DFT results

- CaBe₂N₂ (P3̄m1): hybrid DFT (HSE06) calculated minimum direct band gap 4.23 eV
- Ta3MoC4 (P3m1): DFT (r2SCAN) total magnetic moment per atom 0.00 Bohr magnetons per atom
- Tl₄MoO₅ (I4): DFT (r2SCAN) atomic volume 18.6 Å³/atom
- CdGa₂I₂Br₆ (P3̄): rev-vdW-DF2 calculated VBM–CBM gap 0.68 eV
- KB₂F₇ (Pc): DFT (r2SCAN) high-frequency dielectric constant 1.79
- Na2Ta4O11 (R-3c): hybrid DFT (HSE06) calculated minimum direct band gap 5.18 eV, calculated Eg^SOC 4.92 eV [observed: smallest direct gap 4.5 eV (powder, UV-vis diffuse reflectance), band gap 4.1 eV (powder, UV-vis diffuse reflectance)]
- Ta₃Re₃Si₂B (P6̄2m): DFT (r2SCAN) total magnetic moment per atom 0.00 Bohr magnetons per atom
- Mo₂N (I4₁/amd): DFT (r2SCAN) atomic volume 11.9 Å³/atom [observed: volume 11.76 Å³/atom (diffraction)]
- Cd₅Ti₇SnO₂₀ (P1): DFT (r2SCAN) total magnetic moment per atom 0.00 Bohr magnetons per atom
- V₂CS (P6₃/mmc): DFT (r2SCAN) density 5.37 g/cm³, cohesive energy (E_coh) 5.82 eV per atom, Fermi-level density of states 0.676 per eV per atom
- LiNb₂Pd₂ (I4/mmm): DFT (r2SCAN) total magnetic moment per atom 0.00 Bohr magnetons per atom
- SrTi(PO4)2 (C2/c): r2SCAN with independent particles and HSE06's gap electronic contribution to the relative permittivity at the independent-particle level 3.18, νd 28.2, polarization anisotropy of the absorption onset 0.26 eV, optical absorption coefficient α at 589 nm 0.00 per μm